Computed values

WNbS2Se2 (P-6m2), Bi dopant on a Nb site, site fraction 1/4 by r2SCAN+rVV10 => density of states within about 0.4 eV of the Fermi level 0.325 states/eV per atom
AlGa2P2As (P3m1), Te dopant on a P site (next to 1 Al and 3 Ga), site fraction 1/8 by r²SCAN => lattice constant a 3.971 Å, lattice constant c 9.620 Å, mean distance from the doped site to its 4 nearest neighbours 2.670 Å, change in volume per atom 3.744 %
Zr2Se3S3 (Pm), sheet, 1 layer by LDA (remark: doubtful) => ionization energy 5.4 eV
TiNaO2 (R3m), Co dopant on a Ti site, site fraction 1/7 by r²SCAN => substitution energy 2.2 eV
Ti2CTe2 (I4/mmm), free-standing 2D crystal, 1 monolayer by rVV10 => density of states within about 0.2 eV of the Fermi level 1.041 states/eV per atom
SnCs2Br3I3 (Fmm2), S dopant on an I site (site 2 of 2), x_S = 16.7% by WC => computed widest gap near the Fermi level 1.950 eV, computed gap between filled and empty levels 0.388 eV; vs experiment: undoped SnCs2Br3I3 (cubic, Fm-3m): band gap = 1.43 eV
Al2GaScN4(110) surface (P4mm), 10.7 Å thick by GGA-PBE => ionization energy 4.1 eV
Al5InAs6 (P-3m1) by RPBE => density of states within about 0.4 eV of the Fermi level 0.300 states/eV per atom
SnMg2SiN4 (I-4), Al dopant on a Si site, site fraction 1/4 by GGA-PBE => lattice constant a 4.747 Å, lattice constant c 8.984 Å, mean distance from the doped site to its 4 nearest neighbours 1.893 Å, change in volume per atom 1.437 %
Ta2LiNaO6 (Cmmm) by LDA => electron effective mass 0.42 electron masses
hcp Re(11-20) surface (P6_3/mmc), 6.9 Å thick by GGA-PBEsol => work function 4.2 eV; vs experiment: work function = 5.08 eV (single crystal, (11-20) face, clean surface, field emission)
Ge3Hf3N8 (P-6), Bi dopant on a Ge site, site fraction 1/6 by LDA (remark: doubtful) => net spin moment of the cell 0.333 μB, largest spin moment on one atom 0.043 μB
SnSe2 (Fdd2) by r²SCAN => computed band gap 1.7 eV; vs experiment: SnSe2 (1T layered hexagonal (trigonal), P-3m1): band gap = 1.0 eV (optical absorption)
YN (P6_3/mmc), Si dopant on a N site, site fraction 1/24 by AM05 (remark: doubtful: the moment doesn't fit the electron count, so bands are partly filled on this k-mesh) => net spin moment of the cell 0.750 μB, largest spin moment on one atom 0.376 μB
Pd3Pt3Fe2 (P4mm) by GGA-PBE => lattice constant a 3.897 Å, lattice constant c 7.797 Å
LuCu5 (F-43m), Pt substituting for Cu (6-fold site), 1 in 20 by rev-vdW-DF2 (remark: doubtful: it includes the strain energy of another functional's geometry) => substitution energy -1.2 eV
NiFe2(10-10) surface (P-3m1), 3.5 Å thick by GGA-PBEsol => magnetic moment 2.2 μB per atom
rock-salt TaC (Fm-3m), neutral interstitial H, 32-atom supercell, Ta-rich conditions by GGA-PBE => formation energy 2.0 eV
KI (Immm), Te substituting for I, under -2.25% of biaxial strain in the (110) plane, 6.25% Te by RPBE+D3 => net spin moment of the cell 1 μB, largest spin moment on one atom 0.343 μB
ZrTiN2 (P4/mmm) by GGA-PBE => lattice constant a 3.152 Å, lattice constant c 4.436 Å
β-Si3N4 (P63/m), neutral Si vacancy, 28-atom cell by GGA-PBEsol (remark: doubtful: the moment doesn't fit the electron count, so bands are partly filled on this k-mesh) => net spin moment of the cell 3.694 μB, largest spin moment on one atom 0.652 μB
ZnHgTe2(11-20) surface (R3m), 8.8 Å thick by LDA => ionization energy 5.2 eV
δ-SnAu(11-20) surface (P6_3/mmc), 4.3 Å thick by GGA-PBE => work function 4.1 eV
SnSi2Ge3(010) surface (Imm2), 18.0 Å film with H-terminated surfaces by GGA-PBEsol => computed smallest direct gap 0.386 eV
SiTe2 (I-42d), (110) surface, 6.7 Å film by PBE0@PBE => electron affinity 3.6 eV
PtNiAs4 (P2_1/c) by r²SCAN => density of states within about 0.4 eV of the Fermi level 0.155 states/eV per atom, shear modulus (Hill average) 87.23 GPa, Young's modulus (Hill average) 215.7 GPa, energy of mixing from PtAs2 and NiAs2 in the Pa-3 structure 14.18 meV/atom, Poisson's ratio (Hill average) 0.236, longitudinal speed of sound in a polycrystal 5.299 km/s
Li2KPS4 (I-42m) by HSE06@PBE => computed band gap 3.6 eV
NbHfSe4 (P2/m), free-standing 2D crystal, number of layers: 2 by LDA => work function 5.3 eV
SnSi7 (P-43m) by GGA-PBEsol => volume 22 Å³ per atom
2H-SiC(11-20) surface, 12.3 Å film with H-terminated surfaces by GGA-PBE => electron affinity 2.3 eV
Al2Pd (Fm-3m) by r2SCAN+rVV10 => formation energy -0.6 eV per atom
SnSiO4, thin (010)-oriented layer, ~9 Å slab cut parallel to the {100} planes of the tetragonal parent structure by GGA-PBEsol => lattice constant a 5.274 Å, lattice constant b 5.286 Å, mean distance to the nearest neighbour 1.787 Å, height between the outermost atoms 8.745 Å